First-principles data

N12 run on PdZnIn4 [P4/mmm] finished: volume = 22 Å3/atom
r2SCAN run on Ta2CrRu [Fm-3m] finished: volume = 15 Å3/atom
r2SCAN run on AuAgCu2 [P4/mmm] finished: volume = 14 Å3/atom
r2SCAN run on Pb5S3Se2 [C2/m] finished: volume = 28 Å3/atom
r²SCAN+SOC run on HfNb3 [P4/mmm] finished: volume = 19 Å3/atom
r2SCAN run on Ti2VC2N [C2/m] finished: volume = 10 Å3/atom
PBEsol run on Zr6GaSi [P-6m2] finished: volume = 20 Å3/atom
LDA run on KNaCdSnS4 [I-4] finished: volume = 25 Å3/atom
LDA run on CaTiF6 [Fm-3m] (remark: doubtful: the cell's symmetry or starting geometry may have kept it from a lower structure) finished: volume = 17 Å3/atom; vs expt.: CaTiF6 (R-3m): volume 16.99 Å³/atom (diffraction)
SOGGA run on LaCo2In2B [P4/mmm] finished: volume = 17 Å3/atom
r²SCAN+SOC run on LiAgZnSiSe3Te [P1] finished: volume = 25 Å3/atom
r2SCAN run on BaCuAl3 [I4mm] finished: volume = 22 Å3/atom
LDA run on scrutinyite (PbO2), -1% [100] uniaxial strain finished: volume = 13 Å3/atom; vs expt.: unstrained PbO2 (Pbcn): volume 13.49 Å³/atom (diffraction)
r²SCAN+SOC run on NbRhPtZn [I-4m2] finished: volume = 15 Å3/atom
PET-OMat-S (machine-learned potential) run on Hf2TiRh3 [P4/mmm] finished: volume = 17 Å3/atom
PBEsol run on rock-salt BaO [Fm-3m], under 4 GPa finished: volume = 20 Å3/atom
PBEsol run on Cd2Sn2As2BiSb [C2] finished: volume = 32 Å3/atom
PBEsol run on Ba2BO3Br [P321] finished: volume = 24 Å3/atom
PET-OMAD-S (machine-learned potential) run on MgAg2Zn [Fm-3m] finished: volume = 16 Å3/atom; vs expt.: volume 16.78 Å³/atom (diffraction)
LDA run on La2CoSn [R3m] finished: volume = 24 Å3/atom
LAK run on Ti3Ag [Pm-3n] finished: volume = 18 Å3/atom; vs expt.: Ti3Ag (P4/mmm): volume 17.31 Å³/atom (diffraction)
LDA run on NbSnS2Se2 [P-3m1] finished: volume = 21 Å3/atom
PBEsol run on Mo3WN4 [P-6m2], +0.8% [11-20] uniaxial strain finished: volume = 10 Å3/atom
PET-OMat-S (machine-learned potential) run on NiPd3Si8 [Pm-3m] finished: volume = 16 Å3/atom